DFT results

DFT-r2SCAN gives the orthorhombic AlCoFe2 (112) surface (Immm, #71) a γ_surf of 2.26 J m⁻². DFT-r2SCAN gives hexagonal Co3Fe2Er (P6/mmm, #191) (remark: 4f moments left out) a maximum atomic magnetic moment μ_max of 2.81 μB, a saturation magnetization of 1.35 T, an absolute spin polarisation at the Fermi level of 49 % and an energy by which FM order is favored over the best competing order of 139 meV per magnetic atom. r2SCAN+U gives monoclinic AgFeSe2O8 (C2/m, #12) a bulk elastic modulus of 45 GPa. DFT-r2SCAN gives Li2In(HPO4)(PO4) (P21) a formation energy from the elements of -2.28 eV atom⁻¹. DFT-r2SCAN gives Sb2O3 (Fd-3m) a bulk elastic modulus of 17 GPa. In experiments on it, the bulk modulus is 20 GPa (powder, X-ray diffraction in a diamond anvil cell). DFT-HSE06 gives tetragonal CuRbTe (P4/nmm, #129) a calculated smallest valence-to-conduction band separation at the same k-point of 1.58 eV and a calculated band gap including spin-orbit coupling of 1.33 eV. DFT-r2SCAN predicts that Nb2Fe3Si (P63/mmc) has a G-modulus of 109 GPa and an elastic modulus of 272 GPa. DFT-r2SCAN predicts that the orthorhombic Sc3GeSe2 (103) surface (Immm, #71) has a γ_surf of 0.68 J m⁻². DFT-r2SCAN gives cubic Cs2B12H12 (Fm-3, #202) a formation energy from the elements of -0.43 eV atom⁻¹. DFT-r2SCAN predicts that the orthorhombic PdNi2P (010) surface (Cmcm, #63) (non-spin-polarized) has a γ_surf of 1.68 J m⁻². PBEsol+DMFT at 600 K with a fixed double counting, paramagnetic predicts that Mn5B3 (I4/mcm) has a gap in the paramagnetic DMFT spectral function of 0.0 eV, a ratio of the DMFT effective mass to the band mass of 2.67, an electronic specific heat coefficient γ per formula unit from dynamical mean-field theory of 75.7 mJ/(mol K²), a highest DMFT-calculated instantaneous local moment along the quantization axis of 2.28 μB and a DMFT long-time local moment along one axis in the paramagnetic state, maximum over sites of 1.20 μB. DFT-r2SCAN predicts that trigonal Ta2Ti3C4 (P-3m1, #164) has a G-modulus of 185 GPa and an elastic modulus of 449 GPa. r2SCAN+rVV10 gives triclinic AlSrSi5O2N7 (P1, #1) a V/N of 12.1 A^3/atom. r2SCAN+rVV10 gives rhombohedral CrAgSe2 (R3m, #160) a V/N of 20.8 A^3/atom. In experiments on CrAgSe2 (R3m), the volume is 20.66 Å³/atom (4 K, diffraction). DFT-r2SCAN predicts that Ni7Pd3 (C2/m) has a maximum atomic magnetic moment μ_max of 0.93 μB, a saturation magnetization of 0.65 T, an absolute spin polarisation at the Fermi level of 78 % and an energy by which FM order is favored over the best competing order of 44 meV per magnetic atom. DFT-r2SCAN predicts that monoclinic HfYF7 (P21, #4) has a net magnetic moment μ of 0.00 Bohr magnetons per atom. DFT-r2SCAN predicts that chalcopyrite InCuSe2 (I-42d, #122) has a net magnetic moment μ of 0.00 Bohr magnetons per atom. DFT-r2SCAN gives monoclinic MgAg2SiSe3S (Cm, #8) a net magnetic moment μ of 0.00 Bohr magnetons per atom. r2SCAN+U+rVV10 predicts that monoclinic PtCu2Y2Sr2BaO10 (Cm, #8) has a volumetric mass density of 6.60 g cm⁻³ and an E_compound − E_competing phases of 13 meV atom⁻¹. AMSET (on r2SCAN's bands) predicts that orthorhombic Ag3SbTe3 (Pnma, #62) (light: sun, lifetime: 1, gap: HSE06, bands: semilocal) has an electron mobility in the cell of 32.2 cm²/Vs and a hole mobility in the cell of 44.4 cm²/Vs. optB86b-vdW predicts that tsumoite (BiTe) has a formation energy from the elements of -0.19 eV atom⁻¹. In experiments on it, the formation enthalpy is -34 kJ/mol (298 K, EMF of concentration cells). r2SCAN+U predicts that monoclinic Ti4Cr2Ba2O13 (C2/m, #12) has a maximum atomic magnetic moment μ_max of 2.35 μB, a saturation magnetization of 0.00 T and an energy by which FM order is favored over the best competing order of -6 meV per magnetic atom. r2SCAN+U+rVV10 gives monoclinic V2Pb2O7 (P21/c, #14) a calculated bandgap of 3.13 eV. DFT-r2SCAN gives the (0001) surface of hexagonal Mn5Si3 (P63/mcm) a γ_surf of 1.74 J m⁻².